Compound, Space group, System, Theory, Result, observed
Sc-Pt-Ga compound Sc4Pt3Ga, "R-3m, #166", "silicon-on-gallium substitution (Si_Ga), 1 in every 4 substituted", PBEsol, electronic density of states near the Fermi level (within about 0.4 eV) 0.635 states/eV per atom, -
Heusler NbCo2Al, -, -, r²SCAN, electronic density of states near the Fermi level (within about 0.4 eV) 0.250 states/eV per atom; spin polarization P close to the Fermi level 89.24 %; largest on-site spin moment 1.187 μ_B, ordered moment 0.67 μB (for Co)
MoAl5, P6322, "Cd substituting for Mo, 1 in 6", PBEsol, electronic density of states near the Fermi level (within about 0.4 eV) 0.299 states/eV per atom, -
MgY3Pd2CuAl2, "Amm2, #38", "neutral antisite copper on the palladium sublattice (Cu_Pd), calculated in a cell of 36 atoms", HSE06, electronic density of states near the Fermi level (within about 0.4 eV) 0.511 states/eV per atom, -
TiRuSi, Pnma, "Sb substituting for Si, 12.5% Sb", PBEsol, electronic density of states near the Fermi level (within about 0.4 eV) 0.567 states/eV per atom, -
HfPdCuIn, F-43m, -, mTASK, electronic density of states near the Fermi level (within about 0.4 eV) 0.346 states/eV per atom, -
Pt-Zn-Al compound Pt5Zn2Al, "Pbam, #55", "gold-on-platinum substitution (Au_Pt) (next to 1 Al, 7 Pt and 4 Zn), 1 in every 20 substituted", r2SCAN+SOC, electronic density of states near the Fermi level (within about 0.4 eV) 0.319 states/eV per atom, -
TiSi2 (titanium disilicide), "P3212, #153", "iridium-on-titanium substitution (Ir_Ti), 1 in every 9 substituted", r²SCAN, electronic density of states near the Fermi level (within about 0.4 eV) 0.338 states/eV per atom, -
Pd-Ag-Al compound Pd3Ag2Al, "C2/m, #12", "neutral silver vacancy defect (Vac_Ag) (site 2 of 3), calculated in a cell of 36 atoms", PBEsol, electronic density of states near the Fermi level (within about 0.4 eV) 0.274 states/eV per atom, -
Sc10Ge3Te3, "P-62m, #189", -, r²SCAN, electronic density of states near the Fermi level (within about 0.4 eV) 0.747 states/eV per atom, -
Sc6Te3SeS2, C2/m, "Cl substituting for S, 25% Cl", HSE06, electronic density of states near the Fermi level (within about 0.4 eV) 0.292 states/eV per atom, -
ordered Sn0.5Si3Ge2.5C, "P1, #1", -, PBEsol, electronic density of states near the Fermi level (within about 0.4 eV) 0.112 states/eV per atom, -